MnCrAl (space group P4/nmm) by GGA-PBEsol -> lowest optical phonon at the zone centre (negative if imaginary) 165.1 cm⁻¹
CdTl4Sb4S (space group R3m) by GGA-PBEsol -> elastic constant C44 12.94 GPa, Poisson's ratio (Hill average) 0.335, longitudinal speed of sound in a polycrystal 2.854 km/s, transverse speed of sound in a polycrystal 1.423 km/s, elastic Debye temperature 146.2 K
CuInSb (space group P4/nmm) by MACE-MPA-0 (machine-learned potential) -> elastic constant C44 10.81 GPa, Poisson's ratio (Hill average) 0.402, longitudinal speed of sound in a polycrystal 3.151 km/s, transverse speed of sound in a polycrystal 1.278 km/s, elastic Debye temperature 151.0 K
cubic magnesium silicide, +2.4% [001] uniaxial strain by r2SCANh -> volume 21.4 Å³/atom; vs observed: unstrained Mg2Si (Fm-3m): volume 21.22 Å³/atom (diffraction)
CdHfZn$_{4}$ (space group P6/mmm) by r²SCAN -> density 9.169 g/cm³, mean distance to the nearest neighbour 2.646 Å, lattice constant a 4.329 Å, lattice constant c 6.164 Å, mean distance from the Cd site to its 14 nearest neighbours 3.017 Å
AlAgCu$_{4}$ (space group F$\bar{4}$3m) by LDA -> density of states within about 0.2 eV of the Fermi level 0.417 states/eV per atom
CdZn$_{3}$S$_{3}$Te (space group P3m1), +1.5% strain along [1$\bar{1}$00], no Poisson relaxation by HSE -> lowest optical phonon at the zone centre (negative if imaginary) 41.01 cm⁻¹
Ti$_{4}$C$_{3}$ (space group Cmmm) by GGA-PBEsol -> energy of formation -0.87 eV/atom
ScYSe$_{3}$ (space group P2$_{1}$/m), in the ScBiSe$_{3}$ lattice by r2SCAN50 -> calculated band gap 4.50 eV
IrPt (space group P4/nmm), on the lattice of FePt by GGA-PBEsol -> density of states within about 0.2 eV of the Fermi level 1.025 states/eV per atom, mean Fermi velocity 4.861 10⁵ m/s
LiNbO3-type magnesium titanate (space group R3c) by optPBE-vdW -> lowest optical phonon at the zone centre (negative if imaginary) 239.5 cm⁻¹
TaNbMo$_{2}$P$_{4}$ (space group Amm2) by PET-OMat-S (machine-learned potential) -> shear modulus (Hill average) 125.2 GPa, Young's modulus (Hill average) 309.4 GPa, Poisson's ratio (Hill average) 0.236, longitudinal speed of sound in a polycrystal 6.720 km/s, transverse speed of sound in a polycrystal 3.951 km/s, elastic Debye temperature 525.6 K
AuInS$_{2}$ (space group Pmn2$_{1}$) by r²SCAN -> volume 25.3 Å³/atom
Zn$_{2}$GeSiN$_{4}$ (space group Pm) by GGA-PBEsol (remark: doubtful) -> hole mass (harmonic mean over directions) 1.143 m_e
pyrochlore Lu2Ti2O7 (space group Fd-3m), -0.5% biaxial strain in the (001) plane by DD-RSH-CAM+SOC -> calculated band gap 5.48 eV
SrPbFeNbO6 (space group F-43m) by vdW-DF (remark: not the ground state) -> density of states within about 0.2 eV of the Fermi level 0.131 states/eV per atom, spin polarisation near the Fermi level 18.07 %, largest spin moment on one atom 3.999 μB
Ba$_{2}$In$_{2}$O$_{5}$ (barium indate) (space group P2$_{1}$/c) by LDA -> mean electron mass 0.41 m_e
Ta$_{4}$SnC$_{2}$As (space group P$\bar{6}$m2) by HSE -> density of states within about 0.2 eV of the Fermi level 0.311 states/eV per atom
antifluorite lithium telluride (space group Fm$\bar{3}$m) by rev-vdW-DF2 -> lowest optical phonon at the zone centre (negative if imaginary) 247.1 cm⁻¹
AgSn$_{3}$ (space group R$\bar{3}$m) by HSE -> energy of formation 0.18 eV/atom
Ag$_{2}$CuAl$_{3}$ (space group Cmmm) by PET-OMat-S (machine-learned potential) -> shear modulus (Hill average) 14.48 GPa, Young's modulus (Hill average) 41.23 GPa, Poisson's ratio (Hill average) 0.424, longitudinal speed of sound in a polycrystal 4.163 km/s, transverse speed of sound in a polycrystal 1.512 km/s, elastic Debye temperature 204.0 K
TiNb$_{2}$Ga (space group P4$_{2}$/mmc) by HSE -> energy of formation -0.27 eV/atom
PtAu (space group R$\bar{3}$m) by BEEF-vdW -> calculated band gap 0.00 eV; vs observed: Au0.5Pt0.5 (alloy): band gap 0 eV (metallic, no gap)
TiNiSi2 (space group P4/nmm) by HSE -> elastic constant C33 215.4 GPa, elastic constant C44 123.0 GPa, Poisson's ratio (Hill average) 0.250, longitudinal speed of sound in a polycrystal 7.127 km/s, transverse speed of sound in a polycrystal 4.114 km/s, elastic Debye temperature 576.7 K